Computed values

Formula	Symmetry	Case	expt.	Functional	Remark	Highest zone-center phonon [cm⁻¹]
ordered Ga0.5Al0.5As	#156	-	-	DFT-PBE	without LO-TO splitting	345
ordered Sb2S1.5Se0.5Te	-	nanosheet	-	DFT-PBEsol	without LO-TO splitting	254
NaBiO3	R3c	on the lattice of NaNbO3	-	MACE-MPA-0 (machine-learned potential)	without LO-TO splitting	717
L12 Cu3Pd	#221	+1% biaxial strain in the (111) plane	-	MEAM (force field)	without LO-TO splitting	207
AgAsCa	#189	-	-	PET-OMAD-S (machine-learned potential)	without LO-TO splitting	231
Tl2SiBrI5	I4mm	on the lattice of Cs2SiBrI5	-	DFT-PBEsol	without LO-TO splitting	329
CoMnSe	#216	on the lattice of MnCoTe	-	SevenNet-l3i5 (machine-learned potential)	without LO-TO splitting	142
L12 Al3Lu	#221	-	-	MACE-MPA-0 (machine-learned potential)	without LO-TO splitting	267
Al3Ga3N5Sb	#8	-	-	PET-OMAD-S (machine-learned potential)	without LO-TO splitting	752
Al2NP	#187	-	-	rev-vdW-DF2	without LO-TO splitting	735
Al2AsGaSb2	#156	-	-	PET-OMAD-S (machine-learned potential)	without LO-TO splitting	345
SnGe2S3	Immm	-	-	DFT-PBE	without LO-TO splitting	209
AlBInN3	#156	-	-	r2SCAN+rVV10	without LO-TO splitting	1113
ordered ZnS0.25Se0.25Te0.5	#8	-	-	PET-MAD-S 1.6 (machine-learned potential)	without LO-TO splitting	293
rock-salt SSr	-	-	zone-centre TO phonon 185 cm⁻¹	DFT-PBE	without LO-TO splitting	174
zinc-blende Si0.5Ge0.5	-	-0.75% biaxial strain in the (001) plane	Si0.5Ge0.5 (diamond-type random alloy, Fd-3m): highest zone-centre phonon 490 cm⁻¹ (film, 300 K, Raman scattering)	PET-OMAD-S (machine-learned potential)	without LO-TO splitting	409
ordered Ta0.5Nb0.5Al3	#65	-0.75% biaxial strain in the (010) plane	-	MACE-MPA-0 (machine-learned potential)	without LO-TO splitting	391
ordered Sn0.5Ge0.5O2	#216	-	-	MACE-MPA-0 (machine-learned potential)	without LO-TO splitting	920
ordered Ge0.5Si0.5O2	#119	-	-	SevenNet-0 (machine-learned potential)	without LO-TO splitting	864
KLaTi2O6	I-42m	-	-	DFT-PBEsol	without LO-TO splitting	800
Se3SnSr	#194	-	-	MACE-MPA-0 (machine-learned potential)	without LO-TO splitting	200
Cs3NbO8	I-42m	-	highest zone-centre phonon 835 cm⁻¹ (powder, room-temperature Raman)	DFT-PBE	without LO-TO splitting	880
Mg3S5SeZn3	#156	-	-	PET-MAD-S 1.6 (machine-learned potential)	without LO-TO splitting	412
rock-salt LaAs	Fm-3m	-	-	DFT-PBE	without LO-TO splitting	121
InGa2Al2Sb5	R3m	-	-	PET-MAD-S 1.6 (machine-learned potential)	without LO-TO splitting	320
Ge4Ni3Pd	#6	-	-	PET-OMat-S (machine-learned potential)	without LO-TO splitting	263
GaTe	R3m	-	GaTe (C2/m): highest zone-centre phonon 284 cm⁻¹ (Raman scattering)	PBE+D3(BJ)	without LO-TO splitting	286
ScN	P63mc	on the lattice of InN	ScN (Fm-3m): highest zone-centre phonon 340.7 cm⁻¹ (film, spectroscopic ellipsometry)	DFT-PBEsol	without LO-TO splitting	523
Ge2PbSi	#115	-	-	PET-OMat-S (machine-learned potential)	without LO-TO splitting	331
Be6CaCdS8	#111	-	-	MACE-MPA-0 (machine-learned potential)	without LO-TO splitting	557
BiInSe3	-	sheet, +0.8% biaxial strain in its plane	-	CHGNet 0.3.0 (machine-learned potential)	without LO-TO splitting	142
O2TeY2	#139	-	-	SevenNet-l3i5+D3(BJ) (machine-learned potential)	without LO-TO splitting	493